{"formula": "DyPt2Si2", "sg": "I4/mmm", "xc": "DFT-r2SCAN", "mean Dy Bader volume [Å3]": 15.9, "mean Pt Bader volume [Å3]": 21.4, "mean Si Bader volume [Å3]": 13.2}
{"formula": "Sc6N2S", "sg": "C2/m", "xc": "DFT-r2SCAN", "elastic constant C44 [GPa]": 41.4, "elastic constant C55 [GPa]": 70.7, "elastic constant C66 [GPa]": 57.3, "elastic constant C15 [GPa]": -10.9, "elastic constant C25 [GPa]": 11.0, "elastic constant C35 [GPa]": 24.1}
{"formula": "VRhP", "sg": "Pnma", "xc": "DFT-r2SCAN", "largest local spin moment inside an integration sphere [Bohr magnetons]": 1.66, "ΔE (lowest non-altermagnetic order minus lowest altermagnetic order) [meV per magnetic atom]": -89}
{"formula": "Ba6MgIn3", "sg": "P2_1/m", "xc": "DFT-r2SCAN", "volume per atom [Å3/atom]": 42.2}
{"formula": "YSc3Rh2", "sg": "Pmc2_1", "xc": "DFT-r2SCAN", "formation energy from the elements [eV per atom]": -0.70}
{"formula": "ZrFe3Si2", "sg": "C2/m", "xc": "DFT-r2SCAN", "average Bader charge of Zr [e]": 1.62, "average Bader charge of Fe [e]": -0.15, "average Bader charge of Si [e]": -0.58}
{"formula": "Ba5Ga2", "sg": "Ibam", "xc": "DFT-r2SCAN", "number of electrons in occupied 5p states per Ba atom": 6.0, "occupied Ba 5p band centre relative to EF [eV]": -14.42, "number of electrons in occupied 4s states per Ga atom": 1.7, "occupied Ga 4s band centre relative to EF [eV]": -5.30, "number of electrons in occupied 4p states per Ga atom": 3.5, "occupied Ga 4p band centre relative to EF [eV]": -0.77}
{"formula": "LaYFe2Ge4", "sg": "Pm", "xc": "DFT-r2SCAN", "remark": "metallic, and in good metals electrons carry most of the heat", "bulk-to-shear modulus ratio": 2.01, "compressional wave velocity [km/s]": 4.64, "sound velocity vT (shear mode) [km/s]": 2.54, "average acoustic velocity [km/s]": 2.83, "ΘD [K]": 315, "amorphous limit of the lattice thermal conductivity [W/m·K]": 0.75}
{"formula": "HgS", "sg": "Pmn2_1", "xc": "r2SCAN+rVV10", "volume per atom [Å3/atom]": 23.7, "expt.": "HgS (F-43m): volume 25.05 Å³/atom (diffraction)"}
{"formula": "CaAl2S4", "sg": "Cccm", "xc": "DFT-r2SCAN", "number of electrons in occupied 3p states per Al atom": 1.6, "number of electrons in occupied 3p states per S atom": 4.9, "band center ε_3p − E_VBM of occupied S states [eV]": -1.88}
{"formula": "LiTaTeO6", "sg": "R3", "xc": "DFT-r2SCAN", "energy above the convex hull [meV per atom]": 0.0, "E_coh per atom [eV per atom]": 5.29, "volumetric mass density [g cm⁻³]": 6.71, "ΔHf (incl. SOC) [eV per atom]": -2.074}
{"formula": "Hf3NiGa2Al3", "sg": "P-62m", "xc": "DFT-r2SCAN", "unscreened Drude ħω_p [eV]": 3.39, "lowest bare plasma energy over all polarisations [eV]": 2.77, "fraction of incident sunlight absorbed by an opaque specimen [%]": 46, "daylight transmittance of a 10 nm film [%]": 18, "interband ε2 averaged over 800–2500 nm": 24}
{"formula": "AgAuSe", "sg": "C2/m", "xc": "DFT-HSE06", "calculated bandgap energy [eV]": 0.00}
{"formula": "Ni3OF5", "sg": "P2/m", "xc": "r2SCAN+U", "m*h,b [m_0]": 1.2}
{"formula": "Y6Rh2AuTe3", "sg": "C2/m", "xc": "r2SCAN+rVV10", "abs. cross section per particle volume (small sphere in water, 400–700 nm) [μm²/μm³]": 14, "abs. cross section per particle volume (small sphere in water, 700–1350 nm) [μm²/μm³]": 11}
{"formula": "Y7AsS5", "sg": "Cmcm", "xc": "DFT-HSE06", "calculated bandgap energy [eV]": 0.00}